First-principles data

Q: What does DFT-PBEsol give for the point defect Ge_Sb in Al3As2Sb (P3m1, no. 156) (1/4 substitution) (remark: doubtful)?
A: The calculated largest gap near E_F is 0.353 eV.

Q: What does DFT-r2SCAN give for the neutral point defect C_Si in GeSiC2 (R3m, no. 160) (28-atom simulation cell)?
A: The calculated largest gap near E_F is 1.719 eV and the calculated energy of the lowest unoccupied state relative to the highest occupied state is 1.719 eV.

In the lab, undoped GeS2 (amorphous) shows an optical gap of 3.15 eV.
Task: estimate the PBE0 result for the point defect Al_Ge in germanium disulfide (Ibam, no. 72) (-2.4% biaxial strain in the (001) plane, 1/12 doping).
Answer: calculated largest gap near E_F 2.365 eV, net spin magnetic moment per cell 1 μB and highest spin moment of any atom 0.148 μB

Q: What does DFT-HSE06 give for the neutral point defect v_Sc (site 2 of 2) in Sc2YInAl2N6 (P1, no. 1) (36-atom simulation cell)?
A: The calculated largest gap near E_F is 1.446 eV, the calculated energy of the lowest unoccupied state relative to the highest occupied state is 0.549 eV, the net spin magnetic moment per cell is 3 μB and the highest spin moment of any atom is 0.597 μB.

In experiments on undoped Gd2O3 (Ia-3), the band gap is 5.3 eV (approximate).
Task: estimate the DFT-PBEsol result for the point defect Ca_Gd (site 2 of 2) in cubic gadolinium oxide (1/16 substitution).
Answer: calculated largest gap near E_F 2.843 eV and calculated energy of the lowest unoccupied state relative to the highest occupied state 0.000 eV

As measured, CdTiO3 (R-3) has a band gap of 4.0 eV (film, 151.04 nm, UV-Vis transmission).
Task: estimate the DFT-PBE result for the point defect N_O in ilmenite cadmium titanate (N doping level: 16.7%).
Answer: calculated largest gap near E_F 2.034 eV and calculated energy of the lowest unoccupied state relative to the highest occupied state 0.337 eV

Task: estimate the WC result for Ta substituting for Mo in a sheet of MoS2 (1 in 12).
Answer: calculated largest gap near E_F 1.593 eV and calculated energy of the lowest unoccupied state relative to the highest occupied state 0.000 eV

Task: estimate the DFT-PBEsol result for the point defect S_N (site 4 of 4) in In3Al2GaN6 (Cm, no. 8) (1/24 substitution).
Answer: calculated largest gap near E_F 0.581 eV and calculated energy of the lowest unoccupied state relative to the highest occupied state 0.000 eV